| Formula | Space group | System | Theory | Remark | Result | experimental value |
|---|---|---|---|---|---|---|
| Ru4NbTaSc2Si4 | Pm | - | GGA-PBE | - | theoretical energy gap 0.00 eV | - |
| Zn2SSe | P63mc | (0001) in-plane biaxial strain of +1% | PET-OMat-S (machine-learned potential) | - | V/N 22.2 Å3/atom | - |
| Hg6CdSe3Te4 | R3m | - | Stillinger-Weber (force field) | without LO-TO splitting | maximum zone-center phonon frequency (no LO-TO splitting) 207 1/cm | - |
| MoCaBa2O6 | Fm-3m | (001) in-plane biaxial strain of -1.5% | PET-OMat-S (machine-learned potential) | - | V/N 14.9 Å3/atom | unstrained MoCaBa2O6 (Fm-3m): volume = 14.71 Å³/atom (diffraction) |
| GeC3Si6 | Cm | - | GGA-PBEsol | - | shortest C–neighbor distance in the first coordination shell 1.577 angstrom; maximum first-shell C–neighbour separation r_max 2.027 angstrom | - |
| SnHfS2Se2 | P3m1 | - | PBE+D3(BJ) | - | orientationally averaged effective hole mass (harmonic average) 0.326 mₑ | - |
| WTaC2 | R-3m | ε_[1-100] = +1.6%, uniaxial | GGA-PBEsol | - | V/N 10.7 Å3/atom | - |
| rhombohedral scandium(III) fluoride | R-3c | - | GGA-PBE | - | V/N 16.8 Å3/atom | ScF3 (Pm-3m): volume = 16.15 Å³/atom (300 K, diffraction) |
| Cu2MnN2 | P-3m1 | - | r2SCAN meta-GGA | - | V/N 9.6 Å3/atom | - |
| platinum disulphide (PtS2) | P-3m1 | - | DFT-LDA | - | V/N 16.7 Å3/atom | volume = 18.26 Å³/atom (diffraction) |
| PbGeSbAs | R3m | - | rev-vdW-DF2 | - | V/N 28.1 Å3/atom | - |
| Sr2IrO2S2 | I4/mmm | - | GGA-PBEsol | - | near-E_F spin polarization -33.03 %; maximum spin magnetic moment on a single atom 0.405 μB | - |
| TaBaO3 | Pm-3m | - | PW91 | - | electronic density of states near the Fermi level (within about 0.2 eV) 0.246 states/eV per atom | - |
| BaIn2SbP | P63mc | - | GGA-PBE | - | frequency of the lowest Γ-point optical mode (negative values denote imaginary frequencies) 29.42 1/cm | - |
| MoZrK2O6 | P4/mmm | external pressure of 6 GPa | SCAN | - | V/N 12.8 Å3/atom | - |
| nickelous oxide (NiO) | Fm-3m | (001) in-plane biaxial strain of +1% | GGA-PBEsol | not the ground state | V/N 8.8 Å3/atom | unstrained NiO (Fm-3m): volume = 9.11 Å³/atom (diffraction) |